Calculations on LaZnSnH [P3m1, #156] with hybrid DFT (HSE06) yield a volume of 19.8 Å³/atom.
As measured, Sr3TeO6 (P-1) has a volume of 14.36 Å³/atom (296 K, diffraction). With hybrid DFT (HSE06), we obtain for Sr3TeO6 [I41/a] a volume of 14.4 Å³/atom.
Calculations on MgCdZr8N12 [P2/m, #10] with DFT (r2SCAN) yield a volume of 13.2 Å³/atom.
Calculations on ZnBeSe2 [P-4m2] with hybrid DFT (HSE06) yield a volume of 20.0 Å³/atom.